Ba2PbO4 (I4/mmm): calculated and measured properties

Volume. Calculations give 17.02 Å³/atom with HSE06+D3. Measurements give 17.53 Å³/atom (diffraction) and 17.44 Å³/atom (diffraction).

Density. Calculations give 7.61 g/cm³ with HSE06+D3. Experiment gives 7.34 g/cm³ (tetragonal).

Band gap. Calculations give 2.66 eV with HSE06+D3. Measurements give 1.45 eV (optical gap, from a Tauc plot, at an unstated temperature, by diffuse reflectance, on a powder) and 1.7 eV (tetragonal, powder).